First-principles data

When the (110) face of GdYN₂ (space group P4/mmm, #123) (t_film = 9.8 Å) is calculated with PBEsol, the net spin moment is 1.75 μB/atom.
We ran PBEsol on a (100) slab of Li₂VO₂F (lithium vanadium oxyfluoride) (thickness ≈ 9 Å, indices referred to the ordered cell, Mn substituted for the outermost V) and found that its net spin moment is 0.35 μB/atom.
When the (001) face of LiFeO₂ (lithium iron dioxide) (space group I4₁/amd, #141) (t_film = 6.1 Å) is calculated with PBEsol, the net spin moment is 1.01 μB/atom.
We ran WC on the (101̄0) face of NiAs-type chromium monoantimonide (t_film = 6.8 Å) and found that its net spin moment is 1.50 μB/atom.
We ran PBE+U on K₃RbNi₂O₄ (space group Amm2, #38) and found that its net spin moment is 0.40 μB/atom.
In experiments on FePt (P4/mmm), the net moment is 1.7 μB/atom. When fct iron platinum is calculated with LDA (VWN), the net spin moment is 1.57 μB/atom.
We ran rev-vdW-DF2 on an ultrathin sheet of 1T-chromium ditelluride (3-layer stack) and found that its net spin moment is 0.81 μB/atom.
When an ultrathin sheet of MnI₂ (manganous iodide) (space group P3̄m1, #164) (2-layer stack) is calculated with rev-vdW-DF2 (remark: not the ground state), the net spin moment is 1.67 μB/atom.
When the (112̄0) face of MnZnOTe (space group P3m1, #156) (t_film = 5.9 Å) is calculated with PBE, the net spin moment is 1.25 μB/atom.
When MnFeTe2 (space group P-3m1) is calculated with LDA, the net spin moment is 1.28 μB/atom.
We ran PBEsol on CoAgAl2 (space group P4/mmm) and found that its net spin moment is 0.13 μB/atom.
We ran PBE on an ultrathin sheet of VHfS₄ (space group P2/m, #10) (1L nanosheet) and found that its net spin moment is 0.17 μB/atom.